Computed values

## Sn2Ge2As3P (C2)
DFT-PBEsol results
theoretical band gap: 0.0 eV

## monoclinic C4H7BrClNS2 (Cc, no. 9), under an applied pressure of 1 GPa
r2SCAN+D3(BJ) results
theoretical band gap: 2.5 eV

## rhombohedral Rh3Ni2 (R-3m, no. 166)
optPBE-vdW results
theoretical band gap: 0.0 eV

## tetragonal InAlB2Sb4 (I-42m, no. 121)
DFT-HSE06 results
theoretical band gap: 0.2 eV

## rhombohedral ordered In0.5Al0.5Sb (R3m, no. 160), (0001) in-plane biaxial strain of -2%
DFT (LDA) results
theoretical band gap: 0.2 eV

## Fe2RuB3 (R32)
PBEsol+SOC results
theoretical band gap: 0.0 eV

## tetragonal YTaN2O (P4mm, no. 99), under an applied pressure of 2.5 GPa
TASK results
theoretical band gap: 1.7 eV
lab value: YTaN2O (alloy, Pnma) at ambient pressure: band gap 2.1 eV (diffuse reflectance)

## trigonal In2Al4As5Sb (P3m1, no. 156)
DFT-r2SCAN results
theoretical band gap: 0.9 eV

## orthorhombic BeCdZnSe3 (Imm2, no. 44), under uniaxial strain of -3.6% in the [010] direction, other dimensions fixed
DFT-HSE06 results
theoretical band gap: 2.4 eV

## orthorhombic BiNS2F6 (Cmmm, no. 65), under +2.25% shear between [100] and [010]
r2SCAN+D3(BJ) results
theoretical band gap: 2.1 eV

## CsKGe2H6 (Pm)
DFT-HSE06 results
theoretical band gap: 3.2 eV

## trigonal Hf6C2B (P-31m, no. 162), P-31m site ordering, fraction of unlike pairs = 33%
MS0 results
theoretical band gap: 0.0 eV

## tetragonal CdCuO2 (I-42d, no. 122)
MS1 results
theoretical band gap: 0.0 eV

## monoclinic Ta3Nb2VAs3P3 (C2, no. 5), under uniaxial strain of +4.5% in the [001] direction, other dimensions fixed
DFT (LDA) results
theoretical band gap: 0.0 eV

## cubic LuCu6S8 (Fm-3m, no. 225)
DFT-HSE06 results
theoretical band gap: 0.0 eV

## hexagonal CuCo7 (P-6m2, no. 187)
DFT-HSE06 results
remark: doubtful: the cell isn't fully relaxed
theoretical band gap: 0.0 eV

## hexagonal Al4SiC4 (P6_3mc, no. 186), under an applied pressure of 1.5 GPa
PBEsol+D3(BJ) results
theoretical band gap: 1.0 eV
lab value: Al4SiC4 (hexagonal, P63mc) at ambient pressure: band gap 2.4 eV (single crystal, UV-Vis-NIR transmittance)

## cubic Rb2LiAsF6 (Fm-3m, no. 225), under uniaxial strain of -3.6% in the [001] direction
AM05 results
theoretical band gap: 4.5 eV

## monoclinic LuS2 (P2_1/c, no. 14)
DFT-PBEsol results
remark: doubtful: the gap is so narrow that the bands may be crossed or inverted
theoretical band gap: 0.1 eV

## L12 TiPd3, (111) in-plane biaxial strain of +1.2%
TPSS results
theoretical band gap: 0.0 eV

## orthorhombic Ag2HgPbS2Te2 (Aem2, no. 39), fixed Ag2HgGeS2Te2 cell
DFT-HSE06 results
theoretical band gap: 0.2 eV

## tetragonal Fe4Pt3Ni (I4/mmm, no. 139)
LDA (VWN) results
theoretical band gap: 0.0 eV

## tetragonal Ru2CoPt4Al (P4/mmm, no. 123)
HISS results
remark: not the ground state
theoretical band gap: 0.0 eV

## HfNbSe3Te (Pm)
HSE03 results
theoretical band gap: 0.0 eV